- Sc3Hf2TaIr6 (space group Cmmm, no. 65): r2SCAN meta-GGA average DOS within approximately ±0.4 eV of the Fermi level 0.603 states/eV per atom
- Ni9InSn2 (space group P-6m2, no. 187): PET-OMat-S (machine-learned potential) (remark: without LO-TO splitting) top zone-centre optical mode 251 1/cm
- Sr2MgAl3 (space group Cm, no. 8): GAM (remark: doubtful: it includes the strain energy of another functional's geometry) formation energy 0.36 eV per atom
- Ti2NbRuN4 (space group P-6m2): HSE06 hybrid DFT average DOS within approximately ±0.2 eV of the Fermi level 0.349 states/eV per atom
- B4SbAsP2 (space group Pm, no. 6), under +1.5% shear between [010] and [001]: AM05 (remark: doubtful: the gap is so narrow that the bands may be inverted) m_e* 0.31 m_e
- Mg3Cd2ZnTe6 (space group P-4m2, no. 115): BEEF-vdW average volume per atom 34.9 Å³/atom
- Mg2ScAg (space group I4/mmm, no. 139): PET-OMat-S (machine-learned potential) elastic modulus C44 33.83 GPa, Poisson's ratio (Voigt–Reuss–Hill average) 0.316, speed of sound (longitudinal, polycrystalline) 4.516 km/s, transverse acoustic velocity v_T in polycrystalline form 2.344 km/s, elastic Debye temperature θ_D 283.2 K
- dimorphite (tetraarsenic trisulfide) (space group Pnma, no. 62), (001) plane strained biaxially by -0.5%: HSE06+D3 length of lattice vector a 9.306 Å, unit-cell parameter b 8.115 Å, lattice parameter c 10.66 Å, calculated density 3.266 g/cm3, nearest-neighbor distance averaged over all atoms 2.213 Å, minimum distance from S to its nearest neighbors 2.209 Å [measured: As4S3 (Pnma): a = 9.12, b = 7.99, c = 10.1 Å (diffraction, on the paper's own axes); unstrained As4S3 (dimorphite (II), Pnma): density 3.58 g/cm³ (natural mineral)]
- AgAl3As2Se2 (space group P-4m2, no. 115): PET-OMat-S (machine-learned potential) lowest ω_opt(Γ) (< 0 if imaginary) 41.09 1/cm
- Cs2RbFeF6 (space group I4/m, no. 87), antiferromagnetic order between adjacent (110) planes: HSE06 hybrid DFT calculated band-gap energy 5.11 eV
- zinc telluride (space group P6422, no. 181), at p = 8 GPa: HSE06 hybrid DFT calculated minimum direct band gap 2.006 eV, direction-averaged hole mass m_h (harmonic mean) 0.317 m_e [measured: ZnTe (F-43m) at ambient pressure: band gap 2.39 eV (2 K); ZnTe (zincblende, F-43m) at ambient pressure: hole mass 0.65 m_e (300 K)]
- Sc2Ge3S3Te3 (space group R3m, no. 160): rVV10 average DOS within approximately ±0.4 eV of the Fermi level 0.332 states/eV per atom
- C4H16Cl6N2Pt (space group Immm), at 4 GPa: HSE06+D3 length of lattice vector a 6.642 Å, unit-cell parameter b 10.02 Å, lattice parameter c 9.327 Å, calculated density 2.676 g/cm3, nearest-neighbor distance averaged over all atoms 1.366 Å, minimum distance from C to its nearest neighbors 1.083 Å
- Pt5Ni2Si2Ge2 (space group P3m1, no. 156): mBEEF (remark: doubtful: it includes the strain energy of another functional's geometry) formation energy -0.48 eV per atom
- CaLaAgS2Se (space group Cmcm, no. 63): HSE06 hybrid DFT average volume per atom 25.3 Å³/atom
- In2AgSb (space group P4/mmm, no. 123): PET-OMat-S (machine-learned potential) (remark: doubtful: it relaxed to a cell whose proportions differ from the given one's by over 8%) modulus of rigidity (Hill average) 4.19 GPa, polycrystalline Young's modulus (Hill) 12.22 GPa, elastic modulus C11 58.32 GPa, elastic modulus C12 53.44 GPa, elastic modulus C13 41.96 GPa, elastic modulus C33 65.91 GPa
- Pd3FePt4 (space group P4/mmm, no. 123): r2SCAN meta-GGA calculated band-gap energy 0.00 eV
- RbNaRuF6 (space group P312, no. 149): WC magnetic moment 0.22 Bohr magnetons per atom
- TiAlO3 (space group Pnma, no. 62): r2SCAN meta-GGA length of lattice vector a 5.194 Å, unit-cell parameter b 7.101 Å, lattice parameter c 4.854 Å, calculated density 4.558 g/cm3, nearest-neighbor distance averaged over all atoms 1.913 Å, minimum distance from Ti to its nearest neighbors 2.041 Å
- PZT 50/50 (space group Pmm2, no. 25): DFT (PBEsol) longest Zr bond length in the first coordination shell 2.295 Å
- IrBiTe (space group Pmn21, no. 31): vdW-DF2 formation energy -0.15 eV per atom
- Ni2AgCu5 (space group C2/m, no. 12), (010) plane strained biaxially by -1%: DFT (PBEsol) magnetic moment 0.03 Bohr magnetons per atom
- TaMo (space group C2/m, no. 12): HSE06 hybrid DFT average DOS within approximately ±0.2 eV of the Fermi level 0.535 states/eV per atom, modulus of rigidity (Hill average) 96.47 GPa, polycrystalline Young's modulus (Hill) 255.5 GPa, Poisson's ratio (Voigt–Reuss–Hill average) 0.324, speed of sound (longitudinal, polycrystalline) 5.180 km/s, transverse acoustic velocity v_T in polycrystalline form 2.641 km/s
- KMoBr6 (space group R-3m, no. 166), fixed RbMoBr6 cell: HSE06 hybrid DFT largest on-site spin moment 0.915 Bohr magnetons
- LaLuV2O8 (space group I-4m2), -1.6% biaxial strain in the (100) plane: r2SCAN meta-GGA calculated band-gap energy 3.32 eV
- orthorhombic mercury oxide, uniaxially strained by -0.8% along [010]: DD-r²SCANH absorption edge at α = 10 μm⁻¹ 3.656 eV, reflectivity at 589 nm 17.15 %, n at 589 nm 2.414, extinction coefficient at 589 nm 0.000, n at 193 nm 2.246, extinction coefficient at 193 nm 1.320 [measured: unstrained HgO (montroydite, orthorhombic, Pnma): refractive index 2.5 (at 589 nm, single value)]
- NbAg3 (space group P4/nmm), -1% uniaxial strain along [001]: DFT-LDA average volume per atom 16.2 Å³/atom
- beta-Fe2PO5 (space group I41/amd, no. 141): r2SCAN meta-GGA (remark: not the ground state) average volume per atom 11.2 Å³/atom [measured: volume 11.13 Å³/atom (17 K, diffraction)]
- tetragonal calcium titanium oxide perovskite, (001) plane strained biaxially by -3%: DFT (PBEsol) strain energy per atom 21.89 meV atom⁻¹, avg. in-plane stress (+ = tension) -10.97 GPa
- ordered Mg0.5Hg0.5S (space group P3m1, no. 156): DFT-LDA bulk modulus K 64 GPa
- Ti2FeIr2PdTl2 (space group P-4m2, no. 115), fixed Ti2FeIr2PdAl2 cell: DFT-LDA average DOS within approximately ±0.2 eV of the Fermi level 0.620 states/eV per atom, spin polarization ratio near the Fermi energy 6.67 %, largest on-site spin moment 0.455 Bohr magnetons
- Cu6Sn (space group R-3m, no. 166), (10-10) plane strained biaxially by +2.25%: AM05 average DOS within approximately ±0.2 eV of the Fermi level 0.299 states/eV per atom